1. HfCu2Al (Fm-3m), on the lattice of TiCu2Al: HSE06 lowest optical-branch frequency at the BZ center (negative for an imaginary mode) 171.2 1/cm
2. TiCo4Ge3 (I4/mmm, tetragonal): r2SCAN (remark: doubtful; without LO-TO splitting) highest Γ-point phonon frequency 310 1/cm
3. ordered Hf0.25Zr0.5Ti0.25O2 (I-42m, tetragonal): PBEsol+DMFT maximum long-time d-shell magnetic moment in the paramagnetic phase 0.000 μB, maximum equal-time d-shell moment 1.185 μB
4. ScAgZnAl (F-43m, cubic), +3% (001) biaxial strain, out-of-plane dimension fixed: PBEsol (remark: without LO-TO splitting) highest Γ-point phonon frequency 222 1/cm
5. SnZrCl6 (R-3): CAM-B3LYP computed band gap 6.16 eV
6. BaAg2TiF8 (P2/m): optB88-vdW atomic volume 16.1 Å3/atom
7. LiClF2 (R-3m): PBEsol lowest optical-branch frequency at the BZ center (negative for an imaginary mode) 125.0 1/cm, average high-frequency dielectric constant 2.671, static refractive index n(0) averaged over directions 1.634, extraordinary minus ordinary refractive index 0.423
8. GeSi7 (Cm), -1.6% biaxial strain in the (001) plane: Tersoff (force field) E(ε) − E(0) 5.622 meV/atom, average in-plane normal stress (+ tensile, − compressive) -2.802 GPa
9. RhCuTe4 (P2/m, monoclinic), -0.8% [100] uniaxial strain: HSEsol atomic volume 24.2 Å3/atom
10. Ta4AuC2As (P-6m2, hexagonal): SCAN computed band gap 0.00 eV
11. Sc3HgGa2 (P4/mmm): r2SCAN (remark: without LO-TO splitting) highest Γ-point phonon frequency 225 1/cm
12. ordered CuAlSe0.5S0.5Te (C2, monoclinic), under uniaxial strain of +3% in the [010] direction, other dimensions fixed: r2SCAN (remark: doubtful) static relative permittivity 9.9
13. Ca2BN2Cl (R-3m, rhombohedral): r2SCAN (remark: doubtful) m_h* (harmonic average over directions) 4.402 mₑ
14. ordered Cs0.5Rb0.5HPo (Amm2, orthorhombic): r2SCAN atomic volume 36.0 Å3/atom
15. ordered NaSbS0.5TeSe0.5 (P1, triclinic): HSE06 atomic volume 30.7 Å3/atom
16. ordered Ga0.5Al0.5As0.5Sb0.5 (Pmm2, orthorhombic), (001)-plane biaxial strain: -0.5%: PBEsol (remark: doubtful: the gap is so narrow that the bands may be crossed or inverted) computed band gap 0.10 eV
17. Cd3PbSn2S6 (Pm): PET-MAD-S 1.6 (machine-learned potential) (remark: doubtful: the cell and its end members may not have kept one structure) E_mix (ref. Pb2SnS3 and Cd2SnS3, both Pmmn) 6.128 meV/atom
18. SrPt2Au3 (P6/mmm, hexagonal): PBEsol atomic volume 19.7 Å3/atom
19. WO3 (Pbcm, orthorhombic): PBEsol atomic volume 13.9 Å3/atom; vs experiment: WO3 (P21/c): volume = 13.24 Å³/atom (diffraction)
20. BaCrF6 (R-3m, rhombohedral), +1% (0001) biaxial strain, out-of-plane dimension fixed: PBEsol (remark: without LO-TO splitting) highest Γ-point phonon frequency 597 1/cm
21. SrHgSn (P63mc, hexagonal): r2SCAN heat of formation -0.65 eV atom⁻¹
22. BSF (R3m, rhombohedral): RPA@r2SCAN heat of formation -1.62 eV atom⁻¹
23. RbK3SeSO6 (P3m1, trigonal): PBEsol (remark: doubtful) m_h* (harmonic average over directions) 6.088 mₑ
24. Pb3SnS3Se (R3m, rhombohedral): PBEsol C44 49.94 GPa, isotropic Poisson ratio (VRH) 0.265, longitudinal wave speed c_L in a polycrystal 3.688 km s⁻¹, polycrystalline transverse sound velocity 2.086 km s⁻¹, θ_D from elastic constants 233.8 K
25. Zr2NbC3 (I4/mmm, tetragonal): MS0 electronic density of states near the Fermi level (within about 0.2 eV) 0.238 states/eV per atom
26. InB4N5 (Imm2): HSE06 atomic volume 7.3 Å3/atom
27. VWAuPt (Pmmm, orthorhombic): r2SCAN ρ 17.20 g/cm3, ⟨d_NN⟩ 2.696 angstrom, lattice parameter a 3.775 angstrom, b 3.850 angstrom, c 4.163 angstrom, mean bond length between the Au site and its 12 nearest neighbours 2.780 angstrom
28. Mg2PN3 (Cmc21): PET-OMat-S+D3(BJ) (machine-learned potential) atomic volume 10.7 Å3/atom; vs experiment: volume = 10.87 Å³/atom (diffraction)
29. Ca2TiO4 (Pbam, orthorhombic): vdW-DF3-opt1 computed band gap 2.66 eV
30. Ba4Sn2SeS7 (P1): GAM CBM effective mass 0.49 mₑ
31. Co2FePb (Fm-3m, cubic): PBEsol+DMFT maximum long-time d-shell magnetic moment in the paramagnetic phase 2.681 μB, maximum equal-time d-shell moment 2.833 μB
32. Au4CuIn (C2/m, monoclinic), lattice fixed to that of Au4AgIn: PBEsol e-ph coupling constant 0.576, electron mean free path (EMFP) at 300 K 8.141 nm